DFT results

Q: What does HSE06 give for Nb4Sr5O15 (No. 165)?
A: The calculated minimum direct energy gap is 4.42 eV.
In the lab, Nb4Sr5O15 (P-3c1) shows a band gap of 4.04 eV (powder, diffuse reflectance onset).

Task: estimate the r2SCAN result for MoZr2BCN (No. 63).
Answer: D_calc 7.39 g cm⁻³, decomposition energy (negative if stable) -3 meV atom⁻¹, cohesive energy of the solid 7.13 eV per atom and density of states at the Fermi level 0.19 per eV per atom

Q: What does r2SCAN give for Zr18Sc9K8O18N18 (No. 8)?
A: The ΔE_f is -2.48 eV per atom.

Task: estimate the r2SCAN result for SnKP (No. 186).
Answer: volume per atom 29.6 Å^3/atom

Q: What does r2SCAN give for magnesium selenide (MgSe) (No. 205)?
A: The volume per atom is 24.2 Å^3/atom.

Task: estimate the r2SCAN result for the (3-2-12) surface of Y6Pt7Zn (R-3).
Answer: surface energy σ 1.08 J/m2

Q: What does r²SCAN+rVV10 give for In4RbAs3S2 (No. 115)?
A: The ΔE_f is -0.64 eV per atom.

Q: What does HSE06 give for Mg2CaP2 (No. 164)?
A: The calculated band gap is 2.09 eV.